Simulation summary

| crystal | symmetry | system | expt. | method | remark | result |
|---|---|---|---|---|---|---|
| Ca<sub>3</sub>TiO<sub>5</sub> | P2<sub>1</sub>/c | nonmagnetic calculation | - | r2SCAN | - | computed direct band gap 3.52 eV |
| Sr<sub>5</sub>GeP<sub>2</sub> | P2<sub>1</sub>/c | - | - | HSE06 | - | computed direct band gap 0.78 eV; mass density 3.59 g cm⁻³ |
| LaMnAlO<sub>4</sub> | P1 | - | - | r²SCAN+U | - | computed direct band gap 2.53 eV |
| SrHf7O15 | P-1 | - | - | HSE06 | - | computed direct band gap 5.91 eV |
| NiZrWN<sub>4</sub> | P-1 | - | - | r2SCAN | - | computed direct band gap 0.74 eV |
| Ge<sub>2</sub>ClF<sub>3</sub> | P2<sub>1</sub>3 | - | - | HSE06 | - | computed direct band gap 5.02 eV |
| Cs<sub>5</sub>Ge<sub>2</sub>TeS<sub>6</sub> | P2<sub>1</sub>/c | - | - | HSE06 | - | computed direct band gap 2.18 eV |
| Ag<sub>2</sub>WO<sub>4</sub> | P1 | - | Ag2WO4 (Fd-3m): band gap = 3.21 eV (powder, diffuse reflectance); Ag2WO4 (high-temperature, Pnn2): density = 7.88 g/cm³ | HSE06 | - | computed direct band gap 3.13 eV; mass density 6.79 g cm⁻³ |
| MnSc<sub>2</sub>In<sub>2</sub>Al<sub>3</sub>O<sub>12</sub> | P-6m2 | - | - | HSE06 | - | computed direct band gap 2.86 eV |
| Cs2TlMnBr3Cl3 | I4/mmm | - | - | HSE06 | - | computed direct band gap 0.93 eV |
| MgRu<sub>2</sub>Te<sub>5</sub> | Pmn2<sub>1</sub> | - | - | r²SCAN+rVV10 | - | computed direct band gap 1.00 eV |
| CrOsO4 | I41md | - | - | HSE06 | - | computed direct band gap 1.18 eV |
| PmScSiO5 | Pbca | - | - | r2SCAN | 4f levels left out | computed direct band gap 5.04 eV |
| Bi<sub>2</sub>O<sub>3</sub> | P2<sub>1</sub>2<sub>1</sub>2<sub>1</sub> | - | Bi2O3 (β, tetragonal, P-421c): band gap = 2.58 eV | HSE06 | - | computed direct band gap 3.32 eV |
| Li3YMn2Zr2N6 | Pc | - | - | HSE06 | - | computed direct band gap 1.40 eV |
| NaAl<sub>22</sub>As<sub>13</sub>Te<sub>14</sub> | F-43m | - | - | HSE06 | - | computed direct band gap 1.86 eV; bandgap calculated with spin–orbit coupling (SOC) 1.65 eV; mass density 4.18 g cm⁻³; energy relative to competing phases 42 meV/atom |
| MnAl<sub>2</sub>VTeSe<sub>4</sub> | Pm | - | - | HSE06 | - | computed direct band gap 0.69 eV |
| Ni<sub>2</sub>WO<sub>4</sub>(O<sub>2</sub>) | Pc | - | - | r²SCAN+U | - | computed direct band gap 1.53 eV |
| NiZr<sub>2</sub>O<sub>5</sub> | P2<sub>1</sub>/c | - | - | r²SCAN+U | - | computed direct band gap 3.34 eV |
| GaHfO<sub>3</sub> | P2<sub>1</sub>/c | nonmagnetic calculation | - | r2SCAN | - | computed direct band gap 4.44 eV |
| Y<sub>2</sub>TiO<sub>2</sub>N<sub>2</sub> | R3m | - | - | HSE06 | - | computed direct band gap 2.60 eV |
| RhTaO<sub>4</sub> | I4<sub>1</sub>md | - | - | HSE06 | - | computed direct band gap 2.75 eV; bandgap calculated with spin–orbit coupling (SOC) 2.72 eV |
| Mn<sub>2</sub>SnSiO<sub>6</sub> | P2<sub>1</sub>/c | - | - | r²SCAN+U+rVV10 | - | computed direct band gap 2.05 eV |
| Gd3O4 | Pnma | - | - | r2SCAN | - | computed direct band gap 1.10 eV |